DFT results

## AgInSn (F-43m)
rSCAN results
density of states within about 0.2 eV of the Fermi energy: 0.338 states/eV per atom
mean Fermi speed: 9.474 10⁵ m/s

## ZnAsP (R3m), on the lattice of HgAsP
PBEsol results
average nearest-neighbor distance ⟨d_NN⟩: 2.547 angstrom
Zn-site bond length averaged over the 12 nearest neighbours: 3.410 angstrom

## CS2 (Pbcn), pressurized to 6 GPa
HISS results
conduction-band effective mass: 0.73 m0

## CSe2 (P4_2/mnm), pressurized to 6 GPa
r2SCAN+rVV10 results
a-axis lattice constant: 4.859 angstrom
c-axis lattice parameter: 5.465 angstrom
theoretical density: 4.374 g/cc
average nearest-neighbor distance ⟨d_NN⟩: 1.682 angstrom
shortest Se–neighbor distance in the first coordination shell: 1.682 angstrom
largest Se–ligand distance in the first coordination shell: 1.682 angstrom

## Fe5Co2 (C2/m), +1.5% uniaxial strain along [010]
PBEsol results
mean atomic volume: 11.0 Å3/atom

## PuSe2 (P4/nmm)
HISS results
largest atomic spin magnetic moment: 4.796 Bohr magnetons

## Ba4AgAu2Bi (R-3m), on the lattice of Ca4AgAu2Bi
r²SCAN results
average nearest-neighbor distance ⟨d_NN⟩: 3.151 angstrom
Ba-site bond length averaged over the 14 nearest neighbours: 3.485 angstrom

## GaNi2La (P6_3/mmc)
r²SCAN results
mean atomic volume: 18.2 Å3/atom

## Ru3AgNi2Pt2 (Amm2)
r²SCAN results
theoretical density: 13.92 g/cc
average nearest-neighbor distance ⟨d_NN⟩: 2.568 angstrom

## SnPb2STeSe (Cm)
optPBE-vdW results
E_f: -0.51 eV per atom

## ZnTe (Pnma)
r²SCAN results
mean atomic volume: 30.9 Å3/atom
expt.: ZnTe (F-43m): volume 28.08 Å³/atom (diffraction)

## Al3Ga4P6As (R3m)
r²SCAN results
conduction-band effective mass: 0.37 m0

## Sr2InBi5 (Cmmm)
rVV10 results
density of states within about 0.2 eV of the Fermi energy: 0.677 states/eV per atom
G_Hill: 9.39 GPa
isotropic Young's modulus in the Voigt–Reuss–Hill (VRH) scheme: 26.08 GPa
relative energy vs. the I4/mmm polymorph: 8.33 meV per atom
Hill-averaged Poisson ratio: 0.389
polycrystalline longitudinal elastic wave velocity v_l: 2.473 km s⁻¹

## AlRhSr2 (R3m)
PBEsol results
compression modulus: 27 GPa

## In2Nb3Hf (P1)
HSE12+SOC results
density of states within about 0.4 eV of the Fermi energy: 0.495 states/eV per atom

## ScSb3Se6 (R-3m), -1% isotropic strain within the (0001) plane
r2SCAN+rVV10 results
mean atomic volume: 26.3 Å3/atom